DFT results

## Ni5Sn (Cmmm)
r²SCAN results
total magnetic moment per atom: 0.35 Bohr magnetons per atom

## ReRhCoSi (F-43m)
OFR2 results
total magnetic moment per atom: 0.46 Bohr magnetons per atom

## NiAlF₆ (C2/m), using the PtAlF₆ cell parameters
r2SCAN+rVV10 results
total magnetic moment per atom: 0.12 Bohr magnetons per atom

## OsAgO₄ (I-4)
GGA-PBEsol results
total magnetic moment per atom: 0.11 Bohr magnetons per atom

## ordered Zr₀.₅Ti₀.₅F₃ (Fm-3m)
PBEsol+SOC results
remark: not the ground state
total magnetic moment per atom: 0.25 Bohr magnetons per atom

## beta-cobalt pyroarsenate (C2/m), at 5 GPa
optB88-vdW+U results
total magnetic moment per atom: 0.55 Bohr magnetons per atom

## MnCo2Ge (Fm-3m), -3% biaxial strain in the (001) plane
DFT-LDA results
total magnetic moment per atom: 1.23 Bohr magnetons per atom
measured: unstrained MnCo2Ge (Fm-3m): saturation moment per atom 1.232 μB

## MoVTe₄ (P-6m2), uniaxial [1-100] strain of -4.5%, laterally clamped
B3LYP results
total magnetic moment per atom: 0.17 Bohr magnetons per atom

## Fe3Al (Fm-3m), -1% biaxial strain in the (001) plane
SCAN results
total magnetic moment per atom: 1.86 Bohr magnetons per atom
measured: unstrained Fe3Al (Fm-3m): saturation moment per atom 1.3 μB

## FeN₄ (iron tetranitride) (P-1), ε_biax = -3% in the (001) plane
GGA-PBEsol results
total magnetic moment per atom: 0.03 Bohr magnetons per atom

## Co₃Cu (Immm)
r²SCAN results
total magnetic moment per atom: 1.43 Bohr magnetons per atom

## RbOsF₆ (R-3m), using the CsOsF₆ cell parameters
HSE12 results
total magnetic moment per atom: 0.38 Bohr magnetons per atom